{"formula": "ordered AlP0.5As0.5", "sg": "R3m", "case": "(0001) in-plane biaxial strain of +4.5%", "xc": "RPBE", "atomic volume [Å³/atom]": 24.3}
{"formula": "K2Ni2Si2O7", "sg": "P-31m", "xc": "PBE+U", "atomic volume [Å³/atom]": 11.6}
{"formula": "CoCl2 (cobalt dichloride)", "case": "atomically thin sheet, in-plane uniaxial ε = +0.5%, ⊥ shortest lattice translation", "xc": "r2SCAN", "IP [eV]": 6.98}
{"formula": "Ta3Mo", "sg": "P4/mmm", "case": "(001) in-plane biaxial strain of -2.25%", "xc": "PET-OMAD-S (machine-learned potential)", "remark": "without LO-TO splitting", "highest-frequency Γ mode without LO–TO splitting [1/cm]": 219}
{"formula": "GeNbCSn", "sg": "Pmm2", "xc": "LDA", "electronic DOS in a window of about ±0.2 eV centered on the Fermi energy [states/eV per atom]": 0.610, "average electron speed at the Fermi level [10⁵ m/s]": 4.297}
{"formula": "ordered Ge0.5Si2.5N4", "sg": "Pm", "case": "+2.4% strain applied along the [001] axis", "xc": "GFN1-xTB (tight binding)", "atomic volume [Å³/atom]": 11.7}
{"formula": "Pt6GeSi2", "sg": "P31m", "case": "(0001) in-plane biaxial strain of +2.25%", "xc": "PBEsol", "remark": "doubtful: the cell's symmetry or starting geometry may have kept it from a lower structure", "length of lattice vector c [Å]": 3.373, "ρ [g cm⁻³]": 16.23, "avg. NN distance r_NN [Å]": 2.440, "shortest Si nearest-neighbour distance [Å]": 2.376, "longest Si–X distance (X = first-shell neighbor) [Å]": 2.376, "out-of-plane strain normal to (0001) [%]": -3.420}
{"formula": "TiAs (titanium monoarsenide)", "sg": "P6_3/mmc", "xc": "PBEsol", "E_f [eV atom⁻¹]": -0.98}
{"formula": "PbGe7", "sg": "P3m1", "case": "+1.2% strain applied along the [1-100] axis", "xc": "GFN1-xTB (tight binding)", "theoretical energy gap [eV]": 0.00}
{"formula": "rutile titanium(IV) oxide", "case": "+3% [100]/[001] shear strain", "xc": "LDA", "theoretical minimum direct band gap [eV]": 1.840, "experiment": "unstrained TiO2 (rutile, P42/mnm): smallest direct gap 3.2 eV"}
{"formula": "MgPdF4", "sg": "Cmmm", "xc": "r2SCAN+rVV10", "electronic DOS in a window of about ±0.2 eV centered on the Fermi energy [states/eV per atom]": 0.897}
{"formula": "Pt5InSi", "sg": "P4/mmm", "xc": "PBEsol", "electronic DOS in a window of about ±0.2 eV centered on the Fermi energy [states/eV per atom]": 0.439}
{"formula": "Na4HgAs2", "sg": "R-3m", "xc": "mBJ", "conduction-band effective mass [m₀]": 0.28}
{"formula": "SnGeSi2O8", "sg": "Cmm2", "xc": "WC", "theoretical energy gap [eV]": 2.39}
{"formula": "ReO3-type scandium(III) fluoride", "xc": "PBE", "bulk modulus K [GPa]": 92, "experiment": "bulk modulus 61 GPa (290 K, neutron powder diffraction)"}
{"formula": "Cd2LaTaN4", "sg": "I-4m2", "xc": "r2SCAN", "electronic DOS in a window of about ±0.2 eV centered on the Fermi energy [states/eV per atom]": 0.037}